NiO<sub>3</sub>Si (#148) (uniaxially strained by -2.25% along [0001], zero transverse strain) was studied in PBEsol+U, where its largest atomic spin magnetic moment equals 1.789 μB.
Within r2SCAN+rVV10, the osmium aluminum chloride OsAlCl6 (R-3m) (same cell size and shape as OsTlCl6) is found to have a largest atomic spin magnetic moment of 1.760 μB.
Within AM05+SOC, MgO<sub>2</sub>V (#12) (uniaxially strained by +2% along [100], zero transverse strain) is found to have a largest atomic spin magnetic moment of 2.282 μB and a maximum absolute local orbital moment of 0.034 μB.
CoCuCrS4 (P222) was studied in N12-SX, where its largest atomic spin magnetic moment equals 1.845 μB.
Within r2SCAN, Mn3ZnS2Te2 (R3m) (on the lattice of Cd3ZnS2Te2) is found to have a largest atomic spin magnetic moment of 4.601 μB.
Within HSE06, FeKO<sub>6</sub>Y<sub>2</sub> (#148) is found to have a largest atomic spin magnetic moment of 2.858 μB.
Within WC, Mn2CoAl (F-43m) (-0.5% uniaxial strain along [001]) is found to have a largest atomic spin magnetic moment of 3.336 μB.
Within HSE06, F<sub>6</sub>NiZr (#225) is found to have a largest atomic spin magnetic moment of 1.823 μB.
Ba<sub>2</sub>F<sub>2</sub>OSe<sub>2</sub>V<sub>2</sub> (#139) (uniaxial strain ∥ [100]: -0.75%) was studied in HSE06 (remark: not the ground state), where its largest atomic spin magnetic moment equals 2.384 μB, its energy difference ΔE with respect to the unstrained lattice equals 0.421 meV per atom and its longitudinal stress in uniaxial tension (+) or compression (−) equals -0.936 GPa.
Within SOGGA, GdNbO<sub>4</sub> (#141) is found to have a largest atomic spin magnetic moment of 6.789 μB.
MgVO3 (Cmcm) was studied in HISS, where its largest atomic spin magnetic moment equals 0.782 μB.
Ba2LaRuO6 (P-1) (+0.5% biaxial strain in the (100) plane) was studied in rev-vdW-DF2 (remark: not the ground state), where its largest atomic spin magnetic moment equals 1.945 μB. In experiments on unstrained Ba2LaRuO6 (P-1), the ordered moment is 1.96 μB (powder, for Ru, neutron diffraction).